NaCl-type HgO, under 4 GPa pressure / HSE12s / calculated band gap 0.00 eV [expt.: HgO (Pnma) at ambient pressure: band gap 1.9 eV (powder)]
LiSr2AgO4 (P4/mmm) / LDA / calculated band gap 0.81 eV
InAlB$_{2}$N$_{4}$ (P3m1) / GW (G₀W₀@r2SCAN) / calculated band gap 2.11 eV
CdHfF$_{6}$ (P3) / HSE06 / calculated band gap 5.89 eV
Cd4GeSiO8 (P2/m), +1.6% biaxial strain in the (010) plane / HSE06 / calculated band gap 2.18 eV
Ga$_{2}$TeSe (P-3m1), P-3m1 ordering, 0% unlike pairs / r2SCAN+D3(BJ) / calculated band gap 0.95 eV [expt.: GaTe0.5Se0.5 (alloy, monoclinic, C2/m): band gap 1.8 eV (nanostructure, photoluminescence)]
Nb2V3N5 (P-6m2) / PBEsol+DMFT / calculated band gap 0.00 eV
MoSiGe (P3212), +1.5% biaxial strain in the (11-20) plane / PBEsol / calculated band gap 0.00 eV
KVBr$_{6}$ (F-43m) / evGW@r2SCAN / calculated band gap 3.10 eV
BaSn (R-3m) / HSE12s / calculated band gap 0.00 eV
Po$_{2}$As$_{2}$Se (R-3m) / HSE06+D3(BJ) / calculated band gap 0.24 eV
Hf$_{2}$VS$_{2}$Se$_{4}$ (Cm), +2% biaxial (001) strain at constant perpendicular cell length / r2SCAN+D3(BJ) / calculated band gap 0.00 eV
CsCoCl$_{3}$ (P6$_{3}$/mmc), +1.5% (0001) biaxial strain / LDA (remark: doubtful) / calculated band gap 0.00 eV
WGeO$_{4}$ (Pnna), +1% (001) biaxial strain / HSE06 / calculated band gap 2.05 eV
Al$_{2}$SeSCl$_{2}$ (Pm) / PBEsol+D3(BJ) / calculated band gap 3.45 eV
stannite-type CuMn$_{2}$InSe$_{4}$, +0.5% [110] uniaxial strain / PBEsol+DMFT / calculated band gap 1.03 eV